compound	space group	theory	volume [Å³/atom]	observed
CuInSe2	P-4m2	r²SCAN	25	CuInSe2 (I-42d): volume = 24.24 Å³/atom (diffraction)
WC2	R-3m	HSE	8	-